DFT results

DFT-HSE06 predicts that Ag$_{2}$BeGeTe$_{4}$ in I-4, #82 has a computed minimum direct band gap of 1.20 eV.
DFT-HSE06 predicts that Ca2ZnN2 in I4/mmm has a computed minimum direct band gap of 1.95 eV, a calculated density of 3.59 g/cm3 and an energy relative to competing phases of -97 meV/atom. In experiments on it, the smallest direct gap is 1.9 eV (crystalline Ca2ZnN2, powder).
DFT-HSE06 predicts that BaGd2Se4 in Pnma has a computed minimum direct band gap of 2.19 eV.
r²SCANh predicts that Cs$_{2}$PbO$_{2}$ in P-1, #2 has a computed minimum direct band gap of 2.71 eV, a bandgap calculated with spin–orbit coupling (SOC) of 2.70 eV, a calculated density of 5.84 g/cm3 and an energy relative to competing phases of -16 meV/atom.
r²SCANh gives Pb$_{5}$Bi$_{2}$Te$_{8}$ in P-3m1, #164 a computed minimum direct band gap of 1.18 eV, a calculated density of 7.78 g/cm3 and an energy relative to competing phases of 5 meV/atom.
r²SCANh predicts that GaTa$_{3}$O$_{9}$ in Pmc2$_{1}$, #26 has a computed minimum direct band gap of 4.29 eV, a calculated density of 8.05 g/cm3 and an energy relative to competing phases of 101 meV/atom.
DFT-HSE06 gives Ti2Si2O7 in C2/m a computed minimum direct band gap of 3.22 eV.
DFT-HSE06 predicts that apatite Ca$_{5}$(PO$_{4}$)$_{3}$F has a computed minimum direct band gap of 7.53 eV.
DFT-HSE06 gives ScCrTeO6 in P321 a computed minimum direct band gap of 4.42 eV and a bandgap calculated with spin–orbit coupling (SOC) of 4.05 eV.
DFT-HSE06 predicts that CaCu$_{2}$S$_{2}$ in P-3m1, #164 has a computed minimum direct band gap of 2.48 eV.
DFT-HSE06 gives epsilon-Ag2V4O11 in C2/m a computed minimum direct band gap of 2.01 eV.
r²SCANh predicts that thortveitite-type Cd$_{2}$As$_{2}$O$_{7}$ has a computed minimum direct band gap of 3.99 eV, a bandgap calculated with spin–orbit coupling (SOC) of 3.51 eV, a calculated density of 5.38 g/cm3 and an energy relative to competing phases of -4 meV/atom.
DFT-HSE06 gives Mg2GeO4 in Fd-3m a computed minimum direct band gap of 5.25 eV, a calculated density of 4.39 g/cm3 and an energy relative to competing phases of -14 meV/atom. In the lab, it shows a density of 4.38 g/cm³ (spinel). In the lab, Mg2GeO4 (spinel, Fd-3m) shows an optical gap of 5.1 eV (film, spectroscopic ellipsometry).
DFT-HSE06 predicts that Bi$_{2}$MgTe$_{4}$ in R-3m, #166 has a computed minimum direct band gap of 1.18 eV.
DFT-HSE06 predicts that α-TaO(PO$_{4}$) has a computed minimum direct band gap of 5.98 eV.
r²SCAN+U predicts that Li$_{2}$ZnSiO$_{4}$ in Pmn2$_{1}$, #31 has a computed minimum direct band gap of 4.65 eV.
DFT-HSE06 gives VBO$_{4}$ in I-4, #82 a computed minimum direct band gap of 4.55 eV.
DFT-r2SCAN predicts that wolframite-type MgWO$_{4}$ has a computed minimum direct band gap of 3.88 eV. Experimentally, it has a band gap of 4.06 eV (wolframite, monoclinic).
HSEsol gives ordered Mg$_{0.5}$Hg$_{0.5}$Te in I-42d, #122 a computed minimum direct band gap of 1.58 eV, a bandgap calculated with spin–orbit coupling (SOC) of 1.29 eV, a calculated density of 5.93 g/cm3 and an energy relative to competing phases of 12 meV/atom.
DFT-HSE06 gives Sr$_{2}$La$_{2}$O$_{5}$ in Cmce, #64 a computed minimum direct band gap of 4.95 eV.
DFT-HSE06 predicts that CuGaBr4 in P-42c has a computed minimum direct band gap of 3.31 eV.
DFT-r2SCAN predicts that CuGeAsS in Pmn2$_{1}$, #31 has a computed minimum direct band gap of 0.32 eV.
r²SCANh predicts that palmierite-type Sr$_{3}$V$_{2}$O$_{8}$ has a computed minimum direct band gap of 5.23 eV, a calculated density of 4.51 g/cm3 and an energy relative to competing phases of -84 meV/atom. Experiment gives it a band gap of 3.45 eV (powder, 295 K, UV-visible diffuse reflectance).
DFT-HSE06 predicts that RbF·H$_{2}$O in Pnma, #62 has a computed minimum direct band gap of 7.60 eV.
DFT-r2SCAN gives BaPbTeO$_{6}$ in P312, #149 a computed minimum direct band gap of 2.43 eV.
DFT-HSE06 gives ZnGaAsS in R3m, #160 a computed minimum direct band gap of 1.98 eV.
DFT-HSE06 gives Sb2SiO5 in C2/c a computed minimum direct band gap of 4.62 eV, a bandgap calculated with spin–orbit coupling (SOC) of 4.59 eV, a calculated density of 5.15 g/cm3 and an energy relative to competing phases of 54 meV/atom.
DFT-HSE06 gives PdSeS in P2$_{1}$2$_{1}$2$_{1}$, #19 a computed minimum direct band gap of 1.54 eV. In the lab, PdSeS (alloy, Pbca) shows a band gap of 0.65 eV.
DFT-HSE06 predicts that CdAlON in Pca21 has a computed minimum direct band gap of 2.46 eV, a calculated density of 5.54 g/cm3 and an energy relative to competing phases of 247 meV/atom.
DFT-HSE06 predicts that ordered CuGaTe$_{1.5}$S$_{0.5}$ in C2, #5 has a computed minimum direct band gap of 1.45 eV, a bandgap calculated with spin–orbit coupling (SOC) of 1.30 eV, a calculated density of 5.61 g/cm3 and an energy relative to competing phases of 29 meV/atom.
DFT-HSE06 gives RbAlF$_{4}$ in P-62m, #189 a computed minimum direct band gap of 9.60 eV.
HSE06+D3 gives ThOTe in P4/nmm, #129 a computed minimum direct band gap of 0.54 eV, a calculated density of 10.09 g/cm3 and an energy relative to competing phases of -113 meV/atom. Experimentally, it has an optical gap of 1.45 eV (at an unstated temperature, by optical absorption, on a single crystal) and a density of 9.72 g/cm³ (PbFCl type, X-ray density, X-ray diffraction).